First-principles data

With rVV10, we obtain for monoclinic KSeS7 (Cm, monoclinic) a mean bond length between the K site and its 6 nearest neighbours of 3.199 Å.

With DSH, we obtain for Cd2Br3Cl3 (C2) (at 1 GPa) a calculated VBM–CBM gap of 4.95 eV.

Calculations on orthorhombic Ta2NbN3 (Amm2, orthorhombic) with PBEsol yield a N(E) within ~0.4 eV of EF of 0.111 states/eV per atom.

In the lab, unstrained NaMnCl3 (R-3) shows a volume of 23.36 Å³/atom (diffraction). With SevenNet-l3i5 (machine-learned potential), we obtain for rhombohedral sodium manganese trichloride (R-3, rhombohedral) (-3% equibiaxial strain in (11-20)) a cell volume per atom of 23.2 Å3/atom.

Calculations on Ir6Zn3ZrAl2 (Immm) (-0.75% biaxial strain in the (100) plane) with PBEsol yield a min. optical phonon freq. at Γ (imag. as negative) of 81.15 cm⁻¹.

Calculations on hexagonal NdHI2 (P63/mmc, hexagonal) ([11-20]–[0001] shear strain: +2.25%) with r2SCANh yield a magnetic moment per atom of 0.75 Bohr magnetons per atom.

Calculations on TiGaN2 (R3m) with PET-OMat-S (machine-learned potential) yield an enthalpy of formation of -0.92 eV/atom.

Calculations on Zr2AsPTeSe (Cm) with HSE06 yield a cell volume per atom of 20.8 Å3/atom.

Calculations on orthorhombic ZnCd2Te3 (Cmc21, orthorhombic) with PBEsol yield a cell volume per atom of 31.9 Å3/atom.

Calculations on monoclinic Mg4SSe3 (Cm, monoclinic) with r2SCAN yield a density ρ of 2.999 g/cm³, an average nearest-neighbor distance of 2.515 Å, a lattice constant a of 13.78 Å, a lattice parameter b of 4.154 Å, a unit-cell parameter c of 7.195 Å and a cell angle beta (conventional cell) of 100.1 °.

Calculations on trigonal NiRh2Al3 (P-3m1, trigonal) with PET-OMat-S (machine-learned potential) yield an enthalpy of formation of -0.90 eV/atom.

Experimentally, Mg3As2 (Pn-3m) has a volume of 22.70 Å³/atom (diffraction). With BEEF-vdW, we obtain for β-magnesium arsenide (P-3m1, trigonal) a cell volume per atom of 21.8 Å3/atom.